Computed values

1. Mg4SeTe3 [P-4m2]: DFT (PBE) calculated bandgap energy 2.15 eV
2. rhombohedral Li2NbBiO6 [R-3]: HSE06@PBE calculated bandgap energy 2.55 eV
3. GaAlSb2 [P3m1]: PBE0@PBE calculated bandgap energy 1.70 eV
4. rhombohedral In3GaO6 [R3]: DFT-LDA calculated bandgap energy 1.30 eV
5. monoclinic WMoS4 [Pm], +1% biaxial strain in the (001) plane: HSE06@PBE calculated bandgap energy 1.28 eV; vs experiment: unstrained WMoS4 (alloy, P63/mmc): band gap 1.4 eV (photoluminescence at ambient conditions)
6. rhombohedral NaLiNb2O6 [R3], +2.25% shear strain between [0001] and [11-20]: rSCAN calculated bandgap energy 3.47 eV
7. orthorhombic Hg7SSe6 [Imm2]: PBE0 calculated bandgap energy 0.23 eV
8. TaW2S5Se, 2D sheet: r2SCAN meta-GGA calculated bandgap energy 0.00 eV
9. MoReS4, 2D sheet, +1% biaxial strain in its plane: r2SCAN+SOC calculated bandgap energy 0.00 eV
10. InGaSSe [P-6m2], -3% uniaxial strain along [1-100]: PBE+D3 calculated bandgap energy 0.72 eV
11. HfZr2TiO8 [P2], +2.25% shear strain between [010] and [001]: B3LYP calculated bandgap energy 4.78 eV
12. NaGaSi2O6 [C2/c], +2.25% uniaxial strain along [100]: DFT-LDA calculated bandgap energy 3.95 eV
13. cubic LiBiHfTiO6 [F-43m], at 9 GPa: HSEsol calculated bandgap energy 2.54 eV
14. Sr2ZrTiO6 [P4/mbm]: HSE03 calculated bandgap energy 3.17 eV
15. InGa3Al2Sb6 [P3m1]: AM05 calculated bandgap energy 0.00 eV
16. Co4Hf4Si7 [I4/mmm], -3% biaxial strain in the (001) plane: r2SCAN meta-GGA calculated bandgap energy 0.00 eV
17. insoluble anhydrite (calcium sulphate), -1.6% uniaxial strain along [100]: HSE06@PBE calculated bandgap energy 8.18 eV
18. trigonal NbWS3Se [P3m1], +2% biaxial strain in the (0001) plane: optB88-vdW calculated bandgap energy 0.00 eV
19. triclinic LiBH8O7 [P-1]: PBE+D3(BJ) calculated bandgap energy 4.03 eV
20. monoclinic HfTiGe2O8 [Pm], +2.4% uniaxial strain along [010]: PW91 calculated bandgap energy 3.44 eV
21. tetragonal AuPb2 [I4/mcm]: r2SCAN meta-GGA calculated bandgap energy 0.00 eV; vs experiment: band gap 0 eV (a metal, no gap)
22. cubic Cs2AgAlF6 [Fm-3m]: GW (G₀W₀@PBE) calculated bandgap energy 6.85 eV
23. BaGa2As2 [P21/c]: PBE0@PBE calculated bandgap energy 2.49 eV
24. zincblende zinc(II) oxide: GW (G₀W₀@PBE) calculated bandgap energy 1.67 eV; vs experiment: band gap 3.27 eV (zinc blende)